Calculated properties

r²SCAN predicts that stolzite (PbWO₄) has a mean atomic volume of 15.1 A^3/atom. Experimentally, it has a volume of 14.99 Å³/atom (290 K, diffraction).